DFT results

With GGA-PBE, we obtain for YSc6AlN8 (space group C2/m) (+1.6% uniaxial strain along [001]) an atomic volume of 11.7 Å^3/atom.
With PET-OMat-S (machine-learned potential), we obtain for tetragonal Mn3Fe3Ni4 (space group P4/mmm) (uniaxial strain ε = +2.4% along [110]) an atomic volume of 11.3 Å^3/atom.
With PET-OMat-S+D3(BJ) (machine-learned potential), we obtain for cubic ordered KTa0.5Nb0.5Se3 (space group Fm-3m) (at p = 4 GPa) an atomic volume of 24.8 Å^3/atom.
With PET-OMat-S (machine-learned potential), we obtain for Pb2TiVS6 (space group Pmm2) (+0.8% biaxial strain in the (001) plane) (remark: doubtful: it relaxed to a cell whose proportions differ from the given one's by over 8%) an atomic volume of 24.8 Å^3/atom.
Calculations on tetragonal Cu4InAu3Sn4 (space group P4mm) ((001)-plane biaxial strain: +0.8%) with GGA-PBE yield an atomic volume of 19.7 Å^3/atom.
With r²SCAN+D3(BJ), we obtain for alpha-BeCl2 (space group Ibam) (+3.6% biaxial strain in the (001) plane) an atomic volume of 23.4 Å^3/atom. Measurements on unstrained BeCl2 (Ibam) find a volume of 22.58 Å³/atom (diffraction).
With PET-OMAD-S (machine-learned potential), we obtain for cubic gold diantimonide (space group Pa-3) an atomic volume of 24.8 Å^3/atom. As measured, it has a volume of 24.60 Å³/atom (diffraction).
Calculations on trigonal Ba7V2Al11 (space group P-3m1) with GGA-PBE yield an atomic volume of 27.2 Å^3/atom.
Calculations on orthorhombic CoNiSi2 (space group Pmn21) ((001)-plane biaxial strain: +1%) with LDA yield an atomic volume of 11.5 Å^3/atom.
Calculations on orthorhombic In4NAs3 (space group Amm2) with PET-OMAD-S (machine-learned potential) yield an atomic volume of 24.7 Å^3/atom.
With SevenNet-l3i5 (machine-learned potential), we obtain for γ-TiCu (space group P4/nmm) (uniaxial strain ε = +1.6% along [100]) an atomic volume of 14.4 Å^3/atom. Measurements on unstrained TiCu (P4/nmm) find a volume of 14.22 Å³/atom (diffraction).
With SevenNet-l3i5 (machine-learned potential), we obtain for tetragonal LaBiAl2O6 (space group I-42m) an atomic volume of 11.1 Å^3/atom.
With CHGNet 0.3.0 (machine-learned potential), we obtain for VNbN2 (space group P3m1) (at 6 GPa) (remark: doubtful: it relaxed to a cell whose proportions differ from the given one's by over 8%) an atomic volume of 11.7 Å^3/atom.
Calculations on tetragonal Os2Ge3 (space group P-4c2) with MACE-MPA-0 (machine-learned potential) yield an atomic volume of 15.7 Å^3/atom. Experiment gives it a volume of 15.02 Å³/atom (diffraction).
With PET-OMAD-S (machine-learned potential), we obtain for tetragonal SrBiNO2 (space group I4/mcm) an atomic volume of 14.8 Å^3/atom.
Calculations on trigonal Ge2InGaTe5 (space group P3m1) ((0001)-plane biaxial strain: +0.75%) with rev-vdW-DF2 yield an atomic volume of 28.5 Å^3/atom.